{"formula": "monoclinic Ge3SeSTe", "sg": "C2/c, #15", "xc": "SevenNet-0 (machine-learned potential)", "remark": "without LO-TO splitting", "highest zone-center phonon [cm⁻¹]": 168}
{"formula": "NbW2Al", "sg": "I41/amd", "xc": "HSE06", "remark": "doubtful: it includes the strain energy of another functional's geometry", "formation energy [eV per atom]": 0.15}
{"formula": "IrSi", "sg": "P21/c", "xc": "HSE12s", "volume [Å³ per atom]": 13.5, "observed": "IrSi (Pnma): volume 13.99 Å³/atom (diffraction)"}
{"formula": "K2UO4", "sg": "I4/mmm", "xc": "SevenNet-0 (machine-learned potential)", "volume [Å³ per atom]": 18.2, "observed": "volume 17.62 Å³/atom (diffraction)"}
{"formula": "tetragonal ordered PbS0.2Se0.8", "sg": "I4/m, #87", "xc": "r2SCAN", "volume [Å³ per atom]": 28.9}
{"formula": "tetragonal MnFe2MgN", "sg": "P4/mmm, #123", "xc": "HSE06", "theoretical band gap [eV]": 0.00}
{"formula": "KTlCa2Br6", "sg": "R3", "xc": "PET-OMAD-S (machine-learned potential)", "lowest optical phonon at the zone centre (negative if imaginary) [cm⁻¹]": 37.92}
{"formula": "Mg2Hg3Te5", "sg": "I-4m2", "case": "+1.6% biaxial strain in the (001) plane", "xc": "CAM-B3LYP", "remark": "doubtful: the k-mesh, or the interpolation on it, may be too coarse", "theoretical smallest direct gap [eV]": 3.795}
{"formula": "tetragonal YAg2In2", "sg": "I4/mmm, #139", "xc": "PBEsol", "volume [Å³ per atom]": 22.3}
{"formula": "orthorhombic PbSn2ZnTe4", "sg": "Pmm2, #25", "xc": "r2SCAN", "lattice constant a [Å]": 4.413, "lattice constant b [Å]": 6.322, "lattice constant c [Å]": 9.172, "density [g/cm³]": 6.622, "mean distance to the nearest neighbour [Å]": 2.959}
{"formula": "hexagonal PdS", "sg": "P63/mmc, #194", "xc": "MACE-MPA-0 (machine-learned potential)", "volume [Å³ per atom]": 16.7, "observed": "PdS (P42/m): volume 17.07 Å³/atom (diffraction)"}
{"formula": "rhombohedral K2CdSnI6", "sg": "R3, #146", "case": "-1% biaxial strain in the (0001) plane", "xc": "HSE06", "lattice constant a [Å]": 8.321, "lattice constant c [Å]": 21.50, "density [g/cm³]": 4.138, "mean distance to the nearest neighbour [Å]": 3.116, "shortest distance from Cd to its first shell of neighbours [Å]": 2.941, "longest distance from Cd to its first shell of neighbours [Å]": 3.112}
{"formula": "orthorhombic Li5NI2", "sg": "Immm, #71", "xc": "PET-OMAD-S+D3(BJ) (machine-learned potential)", "bulk modulus [GPa]": 29}
{"formula": "cubic Cs2PdF6", "sg": "Fm-3m, #225", "case": "on the lattice of Fr2PdF6", "xc": "r2SCAN", "shear modulus (Hill average) [GPa]": 6.42, "Young's modulus (Hill average) [GPa]": 16.52, "elastic constant C11 [GPa]": 21.81, "elastic constant C12 [GPa]": 8.48, "elastic constant C44 [GPa]": 6.25}
{"formula": "orthorhombic NiPtGe4", "sg": "P21212, #18", "xc": "r2SCAN", "density of states within about 0.4 eV of the Fermi level [states/eV per atom]": 0.362}
{"formula": "orthorhombic Zr3V", "sg": "Cmcm, #63", "xc": "MS1", "density of states within about 0.2 eV of the Fermi level [states/eV per atom]": 1.222}
{"formula": "trigonal RuPt6Ag3", "sg": "P3m1, #156", "xc": "optPBE-vdW", "remark": "doubtful: it includes the strain energy of another functional's geometry", "formation energy [eV per atom]": 0.05}
{"formula": "Fe6Ga2N", "sg": "P4/mmm", "case": "+2.4% biaxial strain in the (001) plane, other dimensions held", "xc": "PBEsol+DMFT", "largest lasting moment of a d shell in the paramagnet [μB]": 1.842, "largest instantaneous moment of a d shell [μB]": 2.357}
{"formula": "monoclinic LuBiO4", "sg": "P2/c, #13", "xc": "SevenNet-l3i5 (machine-learned potential)", "remark": "doubtful; without LO-TO splitting", "highest zone-center phonon [cm⁻¹]": 607}
{"formula": "rhombohedral HgSc4P4Te", "sg": "R3m, #160", "case": "on the lattice of HgIn4P4Te", "xc": "r2SCAN", "mean distance to the nearest neighbour [Å]": 2.573, "mean distance from the Sc site to its 4 nearest neighbours [Å]": 2.586}
{"formula": "rhombohedral Y2NiZnO6", "sg": "R-3, #148", "case": "on the lattice of Y2PdZnO6", "xc": "HSE06", "theoretical band gap [eV]": 2.46}
{"formula": "monoclinic MgZn3Hg2Te6", "sg": "C2, #5", "case": "+1.6% biaxial strain in the (001) plane", "xc": "PBEsol", "volume [Å³ per atom]": 31.2}
{"formula": "MgSc2Ru", "sg": "P4/mmm", "xc": "HSE12s", "elastic constant C13 [GPa]": 49.32, "elastic constant C33 [GPa]": 72.97, "elastic constant C44 [GPa]": 63.46, "Poisson's ratio (Hill average)": 0.232, "longitudinal speed of sound in a polycrystal [km/s]": 5.607, "transverse speed of sound in a polycrystal [km/s]": 3.314}
{"formula": "monoclinic Sc3Au2Ga4", "sg": "C2/m, #12", "xc": "r2SCAN+SOC", "density of states within about 0.2 eV of the Fermi level [states/eV per atom]": 0.448}